{"formula": "low quartz (silicon(IV) oxide)", "case": "(0001)-oriented surface, 5.5 Å slab", "xc": "PBE+D3(BJ)", "theoretical VBM–CBM gap [eV]": 3.51, "observed": "bulk SiO2 (quartz, P3121): band gap 9.0 eV (approximate)"}
{"formula": "cupric selenide", "sg": "Pmmn", "case": "2D form, 1-layer-thick film", "xc": "PBE+D3(BJ)", "energy of cleavage [J m⁻²]": 0.60}
{"formula": "SrPbZrNbO₆", "sg": "P2/m", "xc": "DFT-PBEsol", "volumetric mass density [g/cc]": 7.142, "average nearest-neighbor distance ⟨d_NN⟩ [Å]": 2.148, "length of lattice vector a [Å]": 5.668, "unit-cell edge length b [Å]": 4.122, "lattice parameter c [Å]": 5.721, "β angle of the conventional unit cell [degrees]": 90.43}
{"formula": "CaNiH₃", "sg": "R-3m", "xc": "DFT (LDA)", "density of states within about 0.4 eV of the Fermi energy [states/eV per atom]": 0.169}
{"formula": "InGa2AlAs4", "sg": "P-4m2", "case": "neutral In vacancy, 64-atom cell, from the pure elements", "xc": "PET-OMat-S (machine-learned potential)", "formation energy E_f [eV]": 2.31}
{"formula": "β-gallium monoselenide", "case": "2D form, 2 ML", "xc": "PBE+D3(BJ)", "VBM depth below vacuum [eV]": 5.47, "observed": "GaSe (P-6m2): ionisation energy 5.4 eV (ultraviolet photoemission in ultrahigh vacuum)"}
{"formula": "Zr3CN2", "sg": "Immm", "case": "(001) surface, 4.9 Å film", "xc": "DFT-PBE", "remark": "doubtful: it includes the strain energy of another functional's geometry", "surface formation energy [J m⁻²]": 2.55}
{"formula": "CuAl2-type Zr₂Ni(101) surface", "case": "10.0 Å slab", "xc": "DFT (LDA)", "remark": "doubtful: it includes the strain energy of another functional's geometry", "surface formation energy [J m⁻²]": 2.10}
{"formula": "MgZn₂S₂Se", "sg": "P3m1", "case": "neutral vacant sulfur site (Va_{S}) (next to 4 Zn), relative to the pure elements, supercell of 24 atoms", "xc": "DFT-PBE", "remark": "doubtful: it includes the strain energy of another functional's geometry", "formation energy E_f [eV]": 3.36}
{"formula": "TiTaGe₂Si₂", "sg": "F222", "xc": "MACE-MPA-0 (machine-learned potential)", "formation energy [eV per atom]": -0.40}
{"formula": "AlB₃N₄", "case": "2D form", "xc": "DFT (LDA)", "remark": "doubtful: the cell and its end members may not have kept one structure", "ΔE_mix vs. isostructural 2D BN and 2D AlN [meV per atom]": 265.2}
{"formula": "MoN", "sg": "P63/mmc", "case": "Sb substituting for Mo (site 2 of 2), 1 in 16", "xc": "MACE-MPA-0 (machine-learned potential)", "energy of substitution [eV]": 4.51}
{"formula": "In2Sn", "case": "(001) film, about 7 Å thick ({110} on the underlying tetragonal axes)", "xc": "RPBE", "workfunction [eV]": 3.86}
{"formula": "B₃P₂N", "sg": "Cmc2₁", "xc": "DFT-PBE", "Vickers hardness predicted by an empirical model [GPa]": 29.48, "speed of sound (longitudinal, polycrystalline) [km s⁻¹]": 12.19, "shear sound speed (polycrystalline) [km s⁻¹]": 7.911, "elastic-constant Debye temperature T_D [K]": 1215}
{"formula": "ordered Cd₀.₈Hg₀.₂Te", "sg": "Imm2", "xc": "HSE06@PBE", "theoretical lowest direct bandgap [eV]": 1.089, "observed": "Cd0.8Hg0.2Te (alloy, F-43m): band gap 1.05 eV (300 K, optical transmission)"}
{"formula": "ordered Mg₀.₅Zn₀.₅Se", "sg": "P3m1", "case": "neutral vacant zinc site (Va_{Zn}) (site 1 of 3), 36-site supercell", "xc": "DFT-PBEsol", "remark": "doubtful: the moment doesn't fit the electron count, so bands are partly filled on this k-mesh", "M_tot per cell [μ_B]": 0.626, "maximum spin magnetic moment on a single atom [μ_B]": 0.079}